Computed values

Crystal & Space group & System & Method & Remark & Result & lab value \\
\hline
Sc2LuLaO6 & P-3m1, no. 164 & +0.5% isotropic strain within the (0001) plane & LAK & - & m_h* (harmonic average over directions) 2.093 m₀ & - \\
CsGeBrI2 & P4/mmm, no. 123 & - & GW (G₀W₀@PBE) & - & theoretical E_g 0.7 eV & - \\
CaCu5-type Co5Y & - & -1.5% isotropic strain within the (0001) plane & PBEsol & - & cell parameter a 4.754 Å; c 3.940 Å; density 8.258 g/cm^3; avg. NN distance r_NN 2.446 Å; shortest bond length from Y to its first coordination sphere 2.745 Å; maximum first-shell Y–neighbour separation r_max 3.087 Å & unstrained Co5Y (CaCu5 type, P6/mmm): a = 4.935, c = 3.955 Å, density = 7.618 g/cm³ (X-ray density) \\
Ge3Si11 & Imm2, no. 44 & +3% [100] uniaxial strain & GFN1-xTB (tight binding) & doubtful: the gap is so narrow that the bands may be inverted & m_h* (harmonic average over directions) 0.291 m₀ & - \\
MoWSe2Te2 & P-6m2, no. 187 & - & PBE+D3(BJ) & - & conduction-band effective mass 0.70 m₀ & - \\
VTiBa2S6 & P-3m1, no. 164 & -0.75% isotropic strain within the (11-20) plane & LDA & - & strain energy 1.032 meV per atom; mean biaxial stress (tension positive) -1.037 GPa & - \\
Nb2WMoS8 & Pmm2 & +1% biaxial strain in the (010) plane & r²SCAN+rVV10 & - & cell parameter a 3.290 Å; cell parameter along the b axis 12.04 Å; c 5.707 Å; density 5.301 g/cm^3; avg. NN distance r_NN 2.443 Å; shortest bond length from Mo to its first coordination sphere 2.433 Å & - \\
NbAl2SrO6 & R32, no. 155 & - & r2SCAN & - & density of electronic states g(E) within roughly 0.2 eV on either side of the Fermi level 0.457 states/eV per atom & - \\
Zr2CTe & P63/mmc, no. 194 & - & r2SCAN & - & V/N 18 Å^3/atom & - \\
beta-GaS & - & - & MACE-MPA-0+D3(BJ) (machine-learned potential) & - & V/N 22 Å^3/atom & volume = 21.57 Å³/atom (diffraction) \\
TaAlO4 & C2/m, no. 12 & -2.4% isotropic strain within the (001) plane & PET-OMAD-S (machine-learned potential) & - & V/N 11 Å^3/atom & unstrained TaAlO4 (C2/m): volume = 11.73 Å³/atom (diffraction) \\
Bi3Hg & I4/mmm, no. 139 & - & PBE & - & average band velocity magnitude at E_F 9.553 10⁵ m/s & - \\
rocksalt SrTe & Fm-3m, no. 225 & -1.2% isotropic strain within the (111) plane & PBEsol & - & strain energy 1.897 meV per atom; mean biaxial stress (tension positive) -0.710 GPa & - \\
cubic LaAlO3 & Pm-3m & - & GW (G₀W₀@PBEsol) & - & theoretical direct gap E_g,dir 5.030 eV & LaAlO3 (R-3c): band gap = 5.6 eV (single crystal, optical measurement) \\
InGaSeTe & P-6m2 & - & PBE+D3(BJ) & - & V/N 29 Å^3/atom & - \\
TiBaSi3O9 & P-6c2, no. 188 & -1% isotropic strain within the (10-10) plane & r2SCAN & - & strain energy 2.150 meV per atom; mean biaxial stress (tension positive) -2.391 GPa & - \\
Pb2SSe & P4/mmm, no. 123 & +1% [001] uniaxial strain & PBEsol & - & strain energy 1.038 meV per atom; σ (uniaxial, tension positive) 1.310 GPa & - \\
SnSSe & P3m1, no. 156 & ordered P3m1 structure with 40% unlike-atom pairs & PET-OMat-S+D3(BJ) (machine-learned potential) & - & formation energy per atom -0.4 eV per atom & - \\
Al10MoW & P312, no. 149 & -1.5% [11-20] uniaxial strain & PBEsol & - & density of electronic states g(E) within roughly 0.4 eV on either side of the Fermi level 0.182 states/eV per atom; strain energy 2.630 meV per atom; σ (uniaxial, tension positive) -3.684 GPa & - \\
wurtzite BN & - & -2.4% isotropic strain within the (0001) plane & revPBE+D3 & - & theoretical direct gap E_g,dir 8.123 eV & BN (hexagonal (layered), P63/mmc): smallest direct gap = 6.42 eV (film, 300 K, photocurrent excitation spectroscopy) \\
FeCoTe2 & Imm2 & - & PBEsol & - & formation energy per atom -0.1 eV per atom & - \\
MoTiN2 & R-3m, no. 166 & - & PET-OMAD-S (machine-learned potential) & without LO-TO splitting & ω_max(Γ) 586 cm^-1 & - \\
Ga2Al3N5 & R3m & +1.5% shear strain between [11-20] and [1-100] & PBEsol & - & conduction-band effective mass 0.24 m₀ & - \\
InGaSbAs & R3m & - & WC & - & V/N 29 Å^3/atom & - \\
AlInO3 & R3c, no. 161 & +2.25% isotropic strain within the (0001) plane & HSE06@PBE & - & theoretical E_g 3.8 eV & - \\
SnMoSe4 & P-6m2, no. 187 & - & optB88-vdW & doubtful: it includes the strain energy of another functional's geometry & formation energy per atom -0.3 eV per atom & - \\
InVTe4 & P2/m & +1.5% biaxial strain in the (001) plane & LDA & - & density of electronic states g(E) within roughly 0.2 eV on either side of the Fermi level 0.779 states/eV per atom; maximum site-projected spin moment 0.001 μB; spin polarisation near the Fermi level 3.93 % & - \\
Al2GaScN4 & P4mm, no. 99 & -3% [100] uniaxial strain & PBE & - & strain energy 11.71 meV per atom; σ (uniaxial, tension positive) -13.21 GPa & - \\
Al2GaSb3 & P3m1, no. 156 & - & r2SCAN & - & K_0 55 GPa & - \\
WN & P63/mmc & - & PBEsol & - & density of electronic states g(E) within roughly 0.2 eV on either side of the Fermi level 0.325 states/eV per atom & - \\
In2Sr4PN & Amm2, no. 38 & under uniaxial strain of +2% in the [100] direction, other dimensions fixed & PBE & - & strain energy 2.341 meV per atom; σ (uniaxial, tension positive) 1.211 GPa & - \\
Li2NaF3 & I4/mmm, no. 139 & +2% [001] uniaxial strain & PBE & doubtful & m_h* (harmonic average over directions) 2.381 m₀ & - \\